Simulation summary

H2MgF4 [C2/m, No. 12] by r2SCAN-L (remark: doubtful) -> harmonic mean of the directional hole effective masses 3.252 m_0
IrCo2Ni [I4/mmm, No. 139] by PET-OMat-S (machine-learned potential) -> G_Hill 105.4 GPa, isotropic Young's modulus in the Voigt–Reuss–Hill (VRH) scheme 245.7 GPa, elastic stiffness c11 208.3 GPa, elastic stiffness c12 76.01 GPa, elastic stiffness c13 80.27 GPa, elastic stiffness c33 213.5 GPa
YMn3Zn9 [C2/m, No. 12] by DFT-r2SCAN (remark: not the ground state; doubtful) -> mean atomic volume 15.7 A^3/atom
NiZr4N5 [I4/m] by DFT-r2SCAN -> E_form -1.53 eV/atom
Pb4SnS4Te [I4mm], -0.5% uniaxial strain along [100] by DFT-PBEsol -> energy difference ΔE with respect to the unstrained lattice 0.123 meV/atom, applied uniaxial stress (σ > 0 for tension) -0.264 GPa
CoNi4Ag3 [P4mm, No. 99], under biaxial strain of +3% in the (100) plane by WC -> net magnetization 0.50 Bohr magnetons per atom
MgCdZn4Se6 [P3m1, No. 156] by HLE17 -> harmonic mean of the directional hole effective masses 0.619 m_0
Rb3K2CuAsP [R-3m, No. 166], 0% unlike-species pairs, R-3m ordering by DFT-HSE06 -> E − E(R3m ordering) 0.766 meV/atom
Ir2Ga2Ge [P-3m1, No. 164] by DFT-r2SCAN -> mean density of states in a window of roughly ±0.2 eV centred on EF 0.346 states/eV per atom
Lu4InGaN2 [P-6m2], on the lattice of Y4InGaN2 by DFT-r2SCAN -> ⟨dNN⟩ 2.615 Å, average nearest-neighbor distance at the 3-coordinate Lu site 2.423 Å
NaAgZnSnS4 [I-4, No. 82] by DD-r2SCANH -> computed smallest valence-to-conduction band gap at the same k-point 2.426 eV
monoclinic Pt3Si, under biaxial strain of -1% in the (100) plane by DFT-HSE06 -> mean atomic volume 14.6 A^3/atom
In3GaAl2As6 [Cm], +2.4% biaxial strain in the (001) plane by DFT-PBEsol -> E_onset (α = 10 μm⁻¹) 1.605 eV, optical reflectance for 589 nm light 42.95 %, refractive index at 589 nm 4.123, imaginary refractive index (589 nm) 1.631, refractive index at 193 nm 0.948, imaginary refractive index (193 nm) 2.365
Sr2Pd3AgBi4 [P-4m2, No. 115] by mBEEF -> mean atomic volume 25.8 A^3/atom
ZrSeTe [P21/m, No. 11] by DFT (LDA) (remark: doubtful: it includes the strain energy of another functional's geometry) -> E − E(C2/m ordering) 6.847 meV/atom
hollandite-type manganese dioxide by DFT-HSE06 (remark: not the ground state) -> maximum local spin moment 3.007 μ_B; vs experimental value: MnO2 (rutile, P42/mnm): ordered moment 2.34 μB (for Mn, neutron scattering)
Na2Sn3GeTe6 [C2/m] by DFT-r2SCAN -> E_form -0.42 eV/atom
Ba3RuFe2O9 [P-3m1, No. 164] by OFR2 (remark: doubtful: it includes the strain energy of another functional's geometry) -> E_form -2.05 eV/atom
Sr3PtAl2InGe2 [Amm2, No. 38] by DFT-r2SCAN -> ρ 6.021 g/cm^3, ⟨dNN⟩ 2.903 Å, lattice constant a 4.541 Å, lattice parameter b 12.54 Å, unit cell dimension c 7.479 Å, average nearest-neighbor distance at the 9-coordinate Ge site 3.083 Å
tungsten carbide (WC) [P213, No. 198] by RPA@r2SCAN -> E_form 0.73 eV/atom; vs experimental value: WC (P-6m2): formation enthalpy -37.7 kJ/mol (298 K)
LaLuSbBi [R3m] by DFT-r2SCAN -> E_form -1.24 eV/atom
MgSiB4 [P6/mmm, No. 191], keeping the MgAlB4 lattice by DFT (LDA) -> mean density of states in a window of roughly ±0.2 eV centred on EF 0.153 states/eV per atom
H4MnP3NS6 [R3] by PET-OMat-S (machine-learned potential) (remark: without LO-TO splitting) -> highest-frequency Γ mode without LO–TO splitting 3295 1/cm
oxygen (O) [C2/m, No. 12], 4.5 GPa by PBEsol+D3(BJ) (remark: doubtful) -> average electron effective mass 1.23 m_0